Computed values

PBE+D3(BJ) predicts that α-elemental bismuth (remark: doubtful) has a density of states within about 0.2 eV of the Fermi energy of 0.041 states/eV per atom.
rev-vdW-DF2 gives a Ga(Ge) center (next to 3 S) in Ge2SSe [Pmn21] (1 in every 16 substituted) a unit-cell parameter a of 3.744 angstrom, a unit cell dimension b of 10.65 angstrom, a unit-cell edge length c of 4.449 angstrom, a mean distance between the dopant and its 3 nearest neighbours of 2.480 angstrom and a volume change per atom of -0.620 %.
Experiment gives SnO2 (Pbcn) a band gap of 3.79 eV (film, (100) face, optical transmittance). DFT-PBEsol gives the (100) surface of α-PbO2-type SnO2 [Pbcn] (7.1 Å film) a calculated band gap of 1.35 eV.
DFT-PBE gives a neutral S(Os) center in pyrite-type osmium(IV) sulfide (calculated in a cell of 24 atoms) an average outward breathing displacement of the defect's nearest neighbours of 0.137 angstrom and a maximum host-atom displacement of 0.144 angstrom.